crystal; symmetry; case; observed; method; remark; result
2H-MoTe₂; -; -; band gap 0.96 eV (2H (alpha), 77 K, scanning tunneling spectroscopy); DFT-HSE06; -; theoretical band-gap energy 1.20 eV
ScFBrI; R3m; -; -; r²SCAN+D3(BJ); -; max. Γ phonon freq. (computed cell) 331.7 1/cm
Pt₄In₇Sn; P-43m; -; -; DFT-PBEsol; -; theoretical band-gap energy 0.00 eV
Hg₂Pb₂TeSe₃; Fmm2; -; -; DFT-r2SCAN; -; "volumetric mass density 6.815 g/cm3; ⟨dNN⟩ 2.778 Å; lattice parameter a 9.050 Å; cell length b 9.391 Å; lattice parameter c 13.53 Å; average distance d_avg from Se to the 4 nearest atoms 2.828 Å"
Zn₂Ga₂Sn₂BiSb₅; C2; -; -; GAM; -; cell volume per atom 34.5 Å3/atom
luzonite-type In₀.₂₅Ga₀.₇₅N; -; +1% uniaxial deformation along [110]; In0.25Ga0.75N (alloy, P63mc): band gap 2.55 eV (film, 105 nm, 295 K, optical transmission); CAM-B3LYP; -; theoretical band-gap energy 4.98 eV
AgSnF₆; P-1; -; -; DFT-r2SCAN; -; density of states within about 0.2 eV of the Fermi energy 0.610 states/eV per atom
Ga2SeTe2; R-3m; -; -; r²SCAN+rVV10; doubtful: it relaxed to a cell whose proportions differ from the given one's by over 8%; cell volume per atom 25.5 Å3/atom